## PbWO4 (PWO) (space group I41/a), same cell size and shape as CaWO4
ωB97X results
theoretical energy band gap: 8.3 eV
lab value: unstrained PbWO4 (I41/a): optical gap 3.8 eV (Urbach fit of room-temperature absorption edge)

## Ga3AlN3Sb (space group Cm), (001) biaxial strain, ε = -1.2%
r²SCAN results
wavenumber of the lowest-lying optical phonon at the Brillouin zone centre (negative if imaginary): 116.6 cm-1

## MgHg3Se4 (space group I-42m)
PBEsol results
volume per atom: 28 Å3/atom

## MoPt2-type VNi2, biaxially strained by +1.6% in the (010) plane, cell otherwise fixed
HSE12s results
theoretical energy band gap: 0.0 eV

## TiIn (space group P4/mmm), same cell size and shape as MnIn
LDA results
DOS within ~0.2 eV of EF: 0.683 states/eV per atom
avg. Fermi velocity vF: 4.091 10⁵ m/s

## Ba2LaTaO6 (space group C2/m), under 5 GPa pressure
rev-vdW-DF2 results
theoretical minimum vertical band gap: 3.807 eV

## ZrPdSn (space group F-43m), (111) biaxial strain, ε = -1%
PET-MAD-S 1.6 (machine-learned potential) results
wavenumber of the lowest-lying optical phonon at the Brillouin zone centre (negative if imaginary): 175.9 cm-1

## L12 Fe3Pt, (110) biaxial strain, ε = -1.2%
r²SCAN results
volume per atom: 13 Å3/atom
lab value: unstrained Fe3Pt (Pm-3m): volume 14.49 Å³/atom (diffraction)